| Crystal | Space group | System | Method | Volume [Å^3/atom] | measured |
|---|---|---|---|---|---|
| C3H6MoN2O6 | P21/m | at 4.5 GPa | rVV10 | 9.0 | C3H6MoN2O6 (P21/m) at ambient pressure: volume = 10.82 Å³/atom (173 K, diffraction) |
| Al6BAs7 | R3m | - | GFN1-xTB (tight binding) | 20.5 | - |
| MgHfPb2O6 | F-43m | - | GAM | 14.7 | - |
| Pt3Pd2Cu | P-3m1 | at 3 GPa | mBEEF | 13.9 | - |
| Kr | P6_3/mmc | - | rVV10 | 42.2 | - |
| WSeTe | C2/m | C2/m-ordered, unlike-pair fraction 65% | rev-vdW-DF2 | 23.2 | - |
| Cs2KVBr6 | Fm-3m | spin-restricted | PBEsol | 34.4 | - |
| Sb3AsS3 | R-3m | - | r2SCAN+D3(BJ) | 25.0 | - |
| α-As2Te3 | - | ε_biax = -1.6% in the (100) plane | HSE06+D3 | 28.0 | unstrained As2Te3 (C2/m): volume = 28.45 Å³/atom (diffraction) |
| La3Au2 | R-3c | - | HISS | 30.7 | - |
| EuCo4P3 | P4/mmm | - | SevenNet-l3i5 (machine-learned potential) | 14.0 | - |
| LaAu2AgGa2 | P-3m1 | - | PET-OMat-S (machine-learned potential) | 21.0 | - |
| rhombohedral Lu6MoO12 | R-3 | -3% uniaxial strain along [0001] | PET-OMat-S+D3(BJ) (machine-learned potential) | 12.4 | - |
| WC | P4/nmm | - | PBEsol | 10.3 | WC (P-6m2): volume = 10.32 Å³/atom (diffraction) |
| Mo2STe3 | P-6m2 | P3m1-ordered, unlike-pair fraction 12% | rev-vdW-DF2 | 23.4 | - |
| CoNi5 | P2/m | - | SevenNet-l3i5 (machine-learned potential) | 10.8 | - |